Sc4Fe3Ru (Im-3m); MACE-MPA-0 (machine-learned potential); volume per atom: 16 A^3/atom
BeCdGeO4 (I-4); DFT-PBEsol; volume per atom: 12 A^3/atom
RuRh (P-6m2); DFT (LDA); volume per atom: 13 A^3/atom
Ca2Li3 (P-3m1); r²SCAN+SOC; volume per atom: 31 A^3/atom
MgZn4Al2 (C2/m); DFT-PBEsol; volume per atom: 16 A^3/atom
CdRu2Al3 (P4/mmm); r²SCAN+rVV10; volume per atom: 15 A^3/atom
xenotime-type LuPO4, +3% uniaxial strain along [001]; DFT-PBEsol; volume per atom: 12 A^3/atom [expt.: unstrained LuPO4 (I41/amd): volume 11.44 Å³/atom (298 K, diffraction)]
full-Heusler Co2MnGa, -2% biaxial strain in the (111) plane; N12; volume per atom: 11 A^3/atom
YIn2ScO6 (P1); SevenNet-0 (machine-learned potential); volume per atom: 14 A^3/atom
MgPd2Zn3 (P6/mmm); DFT-PBEsol; volume per atom: 16 A^3/atom
MgZnO2 (I4_1/amd), -1.5% biaxial strain in the (001) plane; PET-MAD-S 1.6+D3(BJ) (machine-learned potential); volume per atom: 9 A^3/atom
Sc2S (P4/nmm); DFT (LDA); volume per atom: 19 A^3/atom
SnGeSe4 (C2/m), -0.75% biaxial strain in the (100) plane; r²SCAN+D3(BJ); volume per atom: 24 A^3/atom
WRu5 (P-62m); r²SCAN+SOC; volume per atom: 14 A^3/atom
NbPt2 (Immm); SOGGA11; volume per atom: 16 A^3/atom [expt.: volume 15.60 Å³/atom (diffraction)]
In2TeS4 (C2/m); r²SCAN+D3(BJ); volume per atom: 26 A^3/atom
La2PtAl3 (R-3m), at 0.5 GPa; r²SCAN+SOC; volume per atom: 21 A^3/atom
Bi2O2Se (I4/mmm); PET-OMat-S (machine-learned potential); volume per atom: 19 A^3/atom [expt.: volume 18.49 Å³/atom (diffraction)]
NbMoAs2 (Imm2); DFT-HSE06; volume per atom: 16 A^3/atom
Cd4SSe2Te (R3m), +2% biaxial strain in the (10-10) plane; r²SCAN+SOC; volume per atom: 30 A^3/atom
Ca3As2P (P-62m), +0.75% uniaxial strain along [0001]; DFT-PBEsol; volume per atom: 25 A^3/atom
W2Nb2GeSi7 (P4mm); DFT-HSE06; volume per atom: 14 A^3/atom
Nb4MoWC2N4 (Cm); PET-MAD-S 1.6 (machine-learned potential); volume per atom: 11 A^3/atom
BaNi2Ge2O7 (I4/mmm); rigid-ion Morse (force field) (remark: not the ground state); volume per atom: 11 A^3/atom